DFT results

Task: estimate the MS2 result for Pt2BiSbAs2 (P21, monoclinic).
Answer: mean density of states in a window of roughly ±0.4 eV centred on EF 0.183 states/eV per atom

Q: What does vdW-DF give for Zr8Co2N (C2/m, monoclinic) (+2.4% uniaxial strain along [010]) (remark: doubtful: the average over energy may be far from the value at the Fermi level itself, and can even change the other way)?
A: The mean density of states in a window of roughly ±0.4 eV centred on EF is 0.964 states/eV per atom.

Q: What does r2SCAN give for Ti2Nb4Ni9 (C2/m, monoclinic)?
A: The mean density of states in a window of roughly ±0.4 eV centred on EF is 0.912 states/eV per atom and the relative energy E_rel (reference: Cm ordering) is 3.368 meV/atom.

Task: estimate the AM05 result for WGa12 (Im-3, cubic).
Answer: mean density of states in a window of roughly ±0.4 eV centred on EF 0.317 states/eV per atom

Q: What does HISS give for Ta2Ni3PdAu2 (C222, orthorhombic)?
A: The mean density of states in a window of roughly ±0.4 eV centred on EF is 0.548 states/eV per atom.

Task: estimate the revTPSS result for V3MoC4 (I4/mmm, tetragonal).
Answer: mean density of states in a window of roughly ±0.4 eV centred on EF 0.572 states/eV per atom

Task: estimate the PBEsol result for CeNiAlGa3 (Cmcm, orthorhombic).
Answer: mean density of states in a window of roughly ±0.4 eV centred on EF 1.494 states/eV per atom

Experimentally, Ni2Mo3O8 (P63mc) has an ordered moment of 1.1 μB (hexagonal, polar honeycomb M2Mo3O8 type, single crystal, for Ni, 2 K, single-crystal neutron diffraction).
Q: What does r2SCAN give for Ni2Mo3O8 (P63mc, hexagonal) (remark: doubtful: a label or description may not fit the structure that was computed)?
A: The mean density of states in a window of roughly ±0.4 eV centred on EF is 0.261 states/eV per atom, the spin polarization near EF is -63.57 % and the maximum local spin moment is 1.647 μ_B.